Simulation summary

With PBE, we obtain for MgRbP (space group P4/nmm) a volume per atom of 27.4 A^3/atom.
Calculations on Zn2Au4Ca (space group I4/mmm) with r²SCAN yield a volume per atom of 18.2 A^3/atom.
Calculations on TaPaRb2Se6 (space group P63mc) with r²SCAN yield a volume per atom of 31.7 A^3/atom.
Calculations on CaC2 (space group C2/m) with r²SCAN yield a volume per atom of 16.2 A^3/atom. When CaC2 (P-1) is measured, the volume is 16.32 Å³/atom (diffraction).
With PBE, we obtain for BaI2 (space group Cmce) a volume per atom of 60.0 A^3/atom. In experiments on BaI2 (Pnma), the volume is 42.18 Å³/atom (diffraction).
With r²SCAN, we obtain for Rh2Te (space group Pnma) a volume per atom of 16.9 A^3/atom.
With r²SCAN, we obtain for Cu2ReZr2Sc (space group P-3m1) a volume per atom of 17.4 A^3/atom.
With r²SCAN, we obtain for InRh5Ba3 (space group P-3m1) a volume per atom of 21.3 A^3/atom.
Calculations on MoTl4O5 (space group P63) with r²SCAN yield a volume per atom of 26.1 A^3/atom.
Calculations on FeSb3 (space group R-3c) with PBE yield a volume per atom of 23.2 A^3/atom.
Calculations on Li2InGaS4 (space group I-4) with HSEsol yield a volume per atom of 20.9 A^3/atom.
Calculations on CaBeC2O6 (space group Ibam) with HSE06 yield a volume per atom of 10.5 A^3/atom.